Simulation summary

Compound	Symmetry	System	Functional	Volume [Å³/atom]	lab value
Mg2CdZnTe4	Pmm2	-	PET-OMAD-S (machine-learned potential)	32.1	-
Mo3 Rh1	Fm-3m, #225	-	DFT-PBEsol	15.0	-
In4Se3S	R3m	+1% uniaxial strain along [11-20]	r2SCAN+D3(BJ)	28.9	-
Hf1 Mg1 Pt1 Rh1	I-4m2, #119	-	PET-OMat-S (machine-learned potential)	16.6	-
Co1 In4 Ir1 Sr2	Amm2, #38	-	DFT-r2SCAN	23.9	-
In1 Nb1 O4	F-43m, #216	-	DFT-PBEsol	29.3	In1 Nb1 O4 (P2/c): volume 11.96 Å³/atom (diffraction)
Cu2 K1 Na1 Se2	P-3m1, #164	-	PET-OMAD-S+D3(BJ) (machine-learned potential)	19.9	-
In2Al2NP3	Pmm2	-1.5% uniaxial strain along [010]	HISS	19.5	-
Ca1 Ra1 Se2	R-3m, #166	-	DFT-HSE06	32.6	-
ZnGeN2	R-3m	-	DFT-r2SCAN	9.5	ZnGeN2 (Pna21): volume 11.40 Å³/atom (diffraction)
heazlewoodite (Ni3S2)	-	-	DFT-r2SCAN	13.1	volume 13.50 Å³/atom (diffraction)
chalcopyrite CuGaTe2	-	under uniaxial strain of +1.5% in the [110] direction	MACE-MPA-0+D3(BJ) (machine-learned potential)	27.3	-
Ir1 Rh1 Ru1 W1	F222, #22	-	MACE-MPA-0 (machine-learned potential)	14.6	-
Hf2Se	P63/mmc	-	CHGNet 0.3.0 (machine-learned potential)	21.0	-
Mg2 Pd1 Y3	P4/mmm, #123	-	DFT-PBEsol	24.3	-
Fe1 Hf3 Rh2	P4/mmm, #123	-	DFT-r2SCAN	16.8	-